mBEEF gives tetragonal IrWO$_4$ (I4$_1$md) a volume of 11.0 Å³/atom.
PET-OMat-S (machine-learned potential) predicts that α-ThSi2-type CaSi$_2$ has a volume of 21.0 Å³/atom. In experiments on CaSi2 (P-3m1), the volume is 22.25 Å³/atom (diffraction).